Simulation summary

When TaNbO5 (Pm) (+0.8% biaxial strain in the (001) plane) is calculated with LDA, the calculated band gap is 1.40 eV. We ran PBEsol on La4Ti3O12 (R-3) and found that its calculated band gap is 2.99 eV. Experimentally, it has a band gap of 3.95 eV (powder, diffuse reflectance onset). We ran PBEsol+DMFT on TiCu5As (P4/mmm) and found that its calculated band gap is 0.00 eV. We ran HSE06 on HfAu4Zn (F-43m) (with the lattice vectors of HfCu4Zn) and found that its calculated band gap is 0.00 eV.